Simulation summary

| crystal | symmetry | system | theory | remark | result | lab value |
|---|---|---|---|---|---|---|
| InTe₆Zn₅ | R3m, No. 160 | - | r2SCAN | - | net spin moment 0.0 μB/atom | - |
| PaCuSi | P63/mmc | (10-12) surface | r2SCAN | - | work function φ 3.7 eV | - |
| Co₄Fe₃Pd₉Ta₂ | P4/mmm, No. 123 | - | r2SCAN | the magnetic order is undecided | maximum atomic magnetic moment μ_max 3.07 μB; spontaneous magnetization 0.61 T; magnitude of the spin polarisation of the Fermi-level density of states 52 %; energy of the lowest non-ferromagnetic order relative to the ferromagnetic state 4 meV per magnetic atom | - |
| copper dichromate | C2/c, No. 15 | - | r²SCAN+U+rVV10 | - | modulus of rigidity (G) 17 GPa; modulus of elasticity in tension 43 GPa | - |
| AlCsRbS₄Tl | C2, No. 5 | - | r2SCAN | - | formation energy from the elements -1.1 eV atom⁻¹ | - |
| AcLaO₄ | C2/m, No. 12 | - | r²SCAN+rVV10 | - | ρ 7.34 g cm⁻³; energy above the lowest-energy combination of other phases 7 meV per atom; cohesive energy (E_coh) 6.38 eV atom⁻¹ | - |
| KNbO₂ | P6̄m2, No. 187 | - | r2SCAN | no self-trapped carrier was found | stabilization energy due to electron self-trapping 0.00 eV | - |
| I₄O₃Y₄ | Pmm2, No. 25 | (013) slab | r²SCAN+rVV10 | may be polar | γ_surf 0.5 J/m² | - |
| ZnSnF6 | R-3 | - | r²SCAN+rVV10 | - | cell volume per atom 13 Å3/atom | volume = 13.55 Å³/atom (diffraction) |
| AlGaMo | Fdd2, No. 43 | (010) slab | r2SCAN | - | work function φ 4.2 eV | - |
| Ra3Pb6Te2Se7 | P-31m | - | r²SCAN+rVV10 | - | ρ 7.52 g cm⁻³; energy above the lowest-energy combination of other phases 33 meV per atom; cohesive energy (E_coh) 3.77 eV atom⁻¹ | - |
| InNSc₂ | P6₃/mmc, No. 194 | (101̄1) slab | r2SCAN | - | γ_surf 1.4 J/m² | - |